Formula  Symmetry  System  Method  Remark  Result  observed
macedonite (TiPbO₃)  -  -  GGA-PBE  doubtful: it includes the strain energy of another functional's geometry  ΔE_f -2.29 eV/atom  formation enthalpy -1194 kJ/mol (298 K, Kubaschewski's thermochemical tables)
Al₄GaP₅  No. 44  -  GGA-PBE  -  direction-averaged hole mass m_h (harmonic mean) 0.319 m0  -
Al₂PAs  No. 115  -  RPBE  -  ΔE vs. R3m order -1.513 meV/atom  -
NbMo₃C₃Si  No. 71  -  LAK  doubtful: it includes the strain energy of another functional's geometry  ΔE_f 0.35 eV/atom  -
Sn₅CuO₆  No. 8  under 10 GPa pressure  LDA  -  volume 13.8 Å3/atom  -
BiZnPd₂  No. 225  -  PET-OMAD-S (machine-learned potential)  -  volume 17.2 Å3/atom  -
AlAuZnO₄  No. 160  under 16 GPa pressure  LDA  -  average DOS within approximately ±0.2 eV of the Fermi level 0.331 states/eV per atom  -
SrPbRu2O6  P4/mmm  -  LAK  -  spin polarisation near the Fermi level -67.06 %; maximum local spin moment 1.450 μ_B  -
Ga₄P₂AsSb  No. 25  -  GLLB-SC  -  m_e* 0.06 m0  -
WZrLi₂O₆  No. 146  under biaxial strain of -1% in the (0001) plane  GGA-PBEsol  -  volume 10.5 Å3/atom  -
Sn₅Fe₆Ho₃  No. 71  -  GGA-PBE  -  volume 19.2 Å3/atom  -
Ni₃Pt₂Co₃  No. 99  -  GGA-PBE  -  volume 12.2 Å3/atom  -
Sn2GeSi5  Cm  -1% uniaxial strain along [100]  GGA-PBE  -  E_strain 0.826 meV/atom; uniaxial normal stress (compression negative) -1.095 GPa  -
MoCs₂Cl₃Br₃  No. 160  -  AM05  -  magnetization M 0.22 μB per atom  -
BaSb₂O₆  No. 162  -  HSE  -  calculated minimum direct band gap 4.775 eV  -
InNO4  P3221  -  GGA-PBE  doubtful  direction-averaged hole mass m_h (harmonic mean) 7.468 m0  -
InCuC₂O₆  No. 148  -  MACE-MPA-0 (machine-learned potential)  -  elastic constant C11 161.5 GPa; elastic constant C12 92.78 GPa; elastic constant C13 57.90 GPa; elastic constant C33 97.71 GPa; elastic constant C44 -3.42 GPa  -
ZnBeS₂  No. 160  under biaxial strain of +1% in the (0001) plane  HSE06+D3(BJ)  -  calculated minimum direct band gap 4.566 eV  -
VTaO₅  No. 107  under 4 GPa pressure  GLLB-SC  -  calculated band gap 1.42 eV  -
Na2TaNbO6  P4/mmm  -  GGA-PBEsol  -  volume 12.3 Å3/atom  -
HfSi₃C₄  No. 156  under 3 GPa pressure  HSE  -  calculated minimum direct band gap 1.598 eV  -
Al3InN4  I4/mmm  +1.2% uniaxial strain along [001]  r²SCAN  doubtful  direction-averaged hole mass m_h (harmonic mean) 0.463 m0  -
Co  Fm-3m  -  GGA-PBEsol  doubtful  bulk modulus B_0 253 GPa  bulk modulus 182 GPa (300 K)
WHfO₄  No. 7  [001] axis strained by +3%, remaining dimensions unchanged  PW91  -  average DOS within approximately ±0.4 eV of the Fermi level 0.367 states/eV per atom  -